DFT results

We ran DFT (r2SCAN) on TaFe (Pm-3m) and found that its compression modulus is 211 GPa.
We ran DFT (r2SCAN) on tetragonal RhAsO₄ (I4₁md) and found that its mass density is 6.70 g/cc, its decomposition energy (negative if stable) is -7 meV/atom and its E_coh per atom is 4.39 eV/atom.
We ran DFT (r2SCAN) on orthorhombic CoF₄ (Cmc2₁) and found that its cell volume per atom is 17.1 Å³ per atom.
When beta-MnS (F4̄3m) (element: Mn) is calculated with r2SCAN+U+V, the average Hubbard interaction ⟨U⟩ by the linear-response (LR) method at the r2SCAN level is 5.60 eV and the r2SCAN linear-response inter-site V averaged over the ligands is 0.31 eV.
We ran DFT (PBE) on MgCr2O7 (I41) and found that its cell volume per atom is 36.6 Å³ per atom.
We ran DFT (PBE) on Li3HS (Pm-3m) and found that its shear modulus G is 45 GPa and its Young's modulus is 100 GPa.
In experiments on AlMnF5 (Cmcm), the volume is 12.03 Å³/atom (diffraction). When monoclinic AlMnF₅ (C2/c) is calculated with r2SCAN+U, the cell volume per atom is 12.0 Å³ per atom.
When hexagonal Co₄MgTh (P6₃mc) is calculated with DFT (r2SCAN), the ΔE_f is 0.00 eV/atom.
In experiments on Fe3O4 (Fd-3m), the ordered moment is 3.82 μB (single crystal, for Fe, 298 K, A (tetrahedral) site, 1.2% Ti, room temperature uncertain). In experiments on Fe3O4 (magnetite, Fd-3m), the saturation magnetisation is 0.603 T (298 K). We ran r2SCAN+U on monoclinic Fe₃O₄ (C2/m) and found that its largest atomic magnetic moment is 3.92 μB, its saturation magnetic polarisation J_s is 0.77 T and its energy advantage of parallel spin alignment over the best alternative arrangement is -152 meV per magnetic atom.
We ran r2SCAN+rVV10 on monoclinic YKRb₂Br₆ (P2₁/c) and found that its ΔE_f is -2.09 eV/atom.
We ran DFT (r2SCAN) on monoclinic ordered Rb₀.₂Na₀.₂Li₀.₆Br (P2₁) and found that its magnetization M is 0.00 μB/atom.
When rhombohedral Si₉Sb (R3m) (start: r²SCAN) is calculated with GW (G₀W₀@r2SCAN), the calculated VBM–CBM gap is 1.11 eV.
We ran r2SCANh on tetragonal ordered Mg₀.₂Cd₀.₈O (I4̄) and found that its magnetization M is 0.00 μB/atom.
When CsFe4As4 (Cmmm) is calculated with DFT (r2SCAN), the magnetization M is 0.00 μB/atom.
When monoclinic CoRbF₄ (P2₁/c) is calculated with r2SCAN+U, the mass density is 4.08 g/cc and the decomposition energy (negative if stable) is 11 meV/atom.
When rhombohedral LaSeI (R3̄m) is calculated with HSEsol, the calculated VBM–CBM gap is 3.29 eV.
We ran r2SCAN+U on Sc2Cr3O12 (R32) and found that its calculated direct gap E_g^dir is 2.66 eV.
We ran PET-MAD on tetragonal Ti₂ThSi₂C (P4/mmm) (temperature: 1600) and found that its mean linear thermal expansion coefficient from 300 to 1600 K by molecular dynamics with a universal interatomic potential is 10.3 ×10⁻⁶ K⁻¹ and its difference between the highest and lowest axial thermal expansion coefficients over 300–1600 K from molecular dynamics with a universal machine-learning potential is 4.6 ×10⁻⁶ K⁻¹.
Experiment gives SnSe (Pnma) a density of 6.18 g/cm³ (theoretical (fully dense) density) and a cohesive energy of 619 kJ/mol (heats of formation). When orthorhombic SnSe (Pnma) is calculated with DFT (PBE), the mass density is 5.80 g/cc, the decomposition energy (negative if stable) is -126 meV/atom and the E_coh per atom is 3.33 eV/atom.
When orthorhombic FeOCl·2H₂O (Cmc2₁) is calculated with r2SCAN+rVV10, the cell volume per atom is 10.3 Å³ per atom.
We ran DFT (r2SCAN) on rhombohedral W₄TaC₅ (R3̄m) (spin-paired calculation) and found that its shear modulus G is 224 GPa and its Young's modulus is 563 GPa.
When tetragonal CoAgCs₂F₆ (I4/mmm) is calculated with r2SCAN+U, the largest atomic magnetic moment is 3.11 μB, the saturation magnetic polarisation J_s is 0.00 T and the energy advantage of parallel spin alignment over the best alternative arrangement is -11 meV per magnetic atom.
Experiment gives HfSiO4 (I41/amd) a formation enthalpy of -2050 kJ/mol (powder, 298 K, drop solution calorimetry). We ran DFT (r2SCAN) on scheelite-type HfSiO₄ (I4₁/a) and found that its ΔE_f is -3.40 eV/atom.
When orthorhombic Fe₂CsF₆ (Imma) is calculated with r2SCAN+U, the magnetization M is 0.00 μB/atom.